EuCoGe3 (I4mm): theory against experiment

Lattice constant c: calculated: DFT-PBEsol 9.771 Å | experiment: 9.953 Å (BaNiSn3 type); 9.885 Å (BaNiSn3-type tetragonal, single crystal, x-ray diffraction)
Lattice constant a: calculated: DFT-PBEsol 4.242 Å | experiment: 4.319 Å (BaNiSn3-type tetragonal, single crystal, x-ray diffraction)
Bulk modulus: calculated: DFT (r2SCAN) 95 GPa | experiment: 75.6 GPa (BaNiSn3-type tetragonal, 300 K, synchrotron powder XRD)